formula & symmetry & case & functional & remark & result & experiment \\
\hline
HfZrSn2Te8 & - & nanosheet, +1.5% in-plane biaxial strain & DFT (PBEsol) & - & density of electronic states g(E) within roughly 0.2 eV on either side of the Fermi level 0.370 states/eV per atom; energy relative to the unstrained structure 3.412 meV per atom; mean in-plane stress (σxx + σyy)/2 (negative in compression) 0.830 N/m & - \\
LaMnGa2 & #123 & +2.4% biaxial strain parallel to (001) & DFT (r2SCAN) & - & net magnetic moment μ 0.90 Bohr magnetons per atom & - \\
CuSnO2 & #99 & - & PBE+D3(BJ) & - & V/N 15.1 Å³/atom & - \\
Ag2NiSn & P4/nmm & - & PET-MAD-S 1.6 (machine-learned potential) & - & V/N 16.6 Å³/atom & - \\
TaNbO5 & P2/m & - & PBE0@PBE & - & computed smallest direct gap 4.528 eV & - \\
InGa2P3 & #186 & in the unit cell of InGa2As3 & DFT (PBEsol) & - & computed smallest direct gap 0.262 eV & - \\
SiGe3 & #115 & - & SevenNet-l3i5 (machine-learned potential) & - & ΔEf 0.00 eV per atom & - \\
Al4PAs2Sb & Cm & - & DFT (PBEsol) & - & incompressibility 69 GPa & - \\
YPaO4 & #141 & +3% biaxial strain parallel to (001) & DFT (r2SCAN) & - & average electron effective mass 2.34 m0 & - \\
scandia & #12 & - & DFT (PBEsol) & - & V/N 11.9 Å³/atom & Sc2O3 (Ia-3): volume 11.89 Å³/atom (296 K, diffraction) \\
TiCu2Al & #99 & - & DFT (PBE) & - & minimum optical phonon frequency ω_min at the Γ point (imaginary modes negative) 170.3 cm^-1 & - \\
FeLa2BiO6 & #148 & uniaxially strained by +1.6% along [1-100], zero transverse strain & DFT (PBE) & - & maximum local spin moment 4.124 μ_B & - \\
Hf3TaS3Se5 & - & nanosheet, +0.5% in-plane biaxial strain & DFT (LDA) & - & electron work function 5.32 eV & - \\
LaSe & Fm-3m & on the lattice of LaTe & PW91 & without LO-TO splitting & highest Γ-point phonon frequency 118 cm^-1 & - \\
InAlSb2 & #156 & - & DFT (LDA) & - & computed bandgap 0.47 eV & - \\
Tl2Li2SnS4 & #72 & - & DFT (PBE) & - & ΔEf -0.72 eV per atom & - \\
TiRuIrAl & P4mm & at 9 GPa & optB88-vdW & - & minimum optical phonon frequency ω_min at the Γ point (imaginary modes negative) 143.7 cm^-1 & - \\
Li2SrTa2Te7 & I4/mmm & - & PET-MAD-S 1.6 (machine-learned potential) & - & ΔEf -0.57 eV per atom & - \\
HfWO5 & #31 & under uniaxial strain of -1% in the [100] direction & HSE06@PBE & - & computed bandgap 2.54 eV & - \\
Sc4InN5 & #87 & - & LAK & - & average electron effective mass 0.52 m0 & - \\
Ga2SeS & #187 & - & DFT (LDA) & - & V/N 22.2 Å³/atom & - \\
HgZnS2 & #186 & - & hybrid DFT (HSE06) & - & computed smallest direct gap 1.202 eV & - \\
In6SiS & #187 & - & MACE-MPA-0 (machine-learned potential) & without LO-TO splitting & highest Γ-point phonon frequency 268 cm^-1 & - \\
lead(II) oxide & - & nanosheet, ΔL/L0 = +2.4% along the in-plane direction orthogonal to a shortest lattice vector, other dimensions clamped & DFT (PBE) & - & IP 4.70 eV & - \\
TiTaNbN3 & #44 & - & DFT (PBEsol) & - & a-axis lattice constant 3.046 Å; cell length b 4.321 Å; length of lattice vector c 9.229 Å; volumetric mass density 9.943 g/cc; avg. NN distance rNN 2.133 Å; d_min(Ti–first shell) 2.084 Å & - \\
cubic diamond (carbon) & - & -0.5% biaxial strain parallel to (001) & GW (G0W0 from PBE) & - & computed smallest direct gap 7.364 eV & unstrained C (diamond, Fd-3m): smallest direct gap 7.3 eV (298 K) \\
Cu3S2Se & #187 & under uniaxial strain of +2.4% in the [0001] direction & DFT (PBEsol) & - & V/N 17.5 Å³/atom & - \\
LaAl2Ge2 & #164 & -1.5% biaxial strain parallel to (0001) & PET-MAD-S 1.6 (machine-learned potential) & - & minimum optical phonon frequency ω_min at the Γ point (imaginary modes negative) 95.75 cm^-1 & - \\
In2SbAs & #216 & - & DFT (PBEsol) & - & total energy with respect to the P-4m2-ordered phase 3.438 meV per atom & - \\
LuLaRu6Si4 & #191 & at a pressure of 3 GPa & DFT (r2SCAN) & - & density of electronic states g(E) within roughly 0.4 eV on either side of the Fermi level 0.751 states/eV per atom & - \\
Ga4PAs3 & #38 & +3% biaxial strain parallel to (001) & r²SCAN+rVV10 & - & average electron effective mass 0.06 m0 & GaP0.25As0.75 (alloy, F-43m): electron mass 0.15 m_e (5.7e+18 carriers per cm³, 300 K, n-type, reflectivity and Faraday rotation) \\
rhombohedral BTO & #160 & - & GW (G0W0 from PBE) & - & computed smallest direct gap 4.742 eV & BaTiO3 (P4mm): smallest direct gap 3.05 eV (298 K, optical absorption) \\